Simulation summary

Formula; Symmetry; Case; measured; Functional; Average volume per atom [Å³/atom]
Cs₃PaSe₄; Pnma, No. 62; no spin; -; r2SCAN+rVV10; 42.5
NaCuCdSe₂; P3m1, No. 156; -; -; DFT-r2SCAN; 22.8
TlNi₂SbTe₂; P6₃/mmc, No. 194; -; -; DFT-r2SCAN; 23.4
Zn(OH)F; P3m1, No. 156; -; Zn(OH)F (Pnma): volume 9.38 Å³/atom (diffraction); r2SCAN+rVV10; 9.5
MgRh₆As₄; P6̄m2, No. 187; -; volume 15.03 Å³/atom (diffraction); DFT-r2SCAN; 15.2
TiGeSb; P4/nmm, No. 129; -; volume 18.76 Å³/atom (295 K, diffraction); DFT-PBE; 19.1
CuInP₂S₆; Cc, No. 9; -; -; DFT-PBE; 24.7
Cs₂CuTaSe₄; C2, No. 5; -; -; DFT-HSE06; 35.1